Computed values

[rev-vdW-DF2] BO2N, sheet, -0.5% uniaxial strain in its plane, at right angles to a shortest lattice vector (remark: doubtful): electron affinity = 7.49 eV
[MACE-MPA-0 (machine-learned potential)] InGaNSb in P3m1, #156: volume = 22.4 Å³/atom
[DFT (PBE)] Nb₂S₅ in C2/m, #12: shortest distance from Nb to another atom = 2.268 Å
[DFT (PBEsol)] Pt₂SiO₄ in Fd-3m, #227, at the lattice parameters of Ni₂SiO₄: mean distance to the nearest neighbour = 1.725 Å, mean distance from the Pt site to its 6 nearest neighbours = 2.104 Å
[PET-OMAD-S (machine-learned potential)] gamma-TiH in P4₂/mmc, #131 (remark: without LO-TO splitting): highest zone-center phonon frequency = 1399 cm-1
[PBE+D3(BJ)] As₃Sb in Pm, #6 (remark: without LO-TO splitting): highest zone-center phonon frequency = 217 cm-1
[DFT (PBE)] PbAl₂O₄ in Cc, #9, at the lattice parameters of PbGa₂O₄: hole mass (harmonic mean over directions) = 2.151 m_e
[SevenNet-0 (machine-learned potential)] NiAs-type MoN in P6₃/mmc, #194, biaxial ε∥ = +0.75%, (0001) plane: volume = 10.3 Å³/atom; vs observed: unstrained MoN (P63mc): volume = 10.01 Å³/atom (diffraction)
[DFT (r2SCAN)] CuPt-ordered In₀.₅Ga₀.₅Sb: lowest optical phonon at the zone centre (negative if imaginary) = 43.88 cm⁻¹
[rev-vdW-DF2] SnCdTe₂ in P-6m2, #187, at the lattice parameters of SnZnTe₂: density of states within about 0.2 eV of the Fermi level = 0.458 states/eV per atom
[DFT (PBE)] W2MoSi6 in C222, +0.8% biaxial strain in the (001) plane: lattice constant a = 4.649 Å, lattice constant b = 8.062 Å, lattice constant c = 6.599 Å, density = 8.488 g/cm³, mean distance to the nearest neighbour = 2.568 Å, shortest distance from W to its first shell of neighbours = 2.585 Å
[PET-MAD-S 1.6 (machine-learned potential)] ZrS₂ in Pca2₁, #29: energy relative to the P21/c structure = 47.29 meV/atom
[DFT (PBEsol)] MgZnTe2 in P-4m2: density = 4.695 g/cm³, mean distance to the nearest neighbour = 2.676 Å, lattice constant a = 4.395 Å, lattice constant c = 6.316 Å, mean distance from the Mg site to its 4 nearest neighbours = 2.770 Å
[DFT-LDA] ordered Ge₀.₅Si₀.₅O₂ in I4₁md, #109: theoretical smallest direct gap = 2.433 eV
[PBE+D3(BJ)] HfVSe₄ in P2/m, #10, biaxial ε∥ = +1.5%, (100) plane: lattice constant a = 5.875 Å, lattice constant b = 3.586 Å, lattice constant c = 6.232 Å, density = 6.897 g/cm³, mean distance to the nearest neighbour = 2.559 Å, shortest distance from Hf to its first shell of neighbours = 2.641 Å
[CHGNet 0.3.0 (machine-learned potential)] Cu, under uniaxial strain of +2.4% in the [111] direction: volume = 11.9 Å³/atom; vs observed: unstrained Cu (Fm-3m): volume = 11.79 Å³/atom (293 K, diffraction)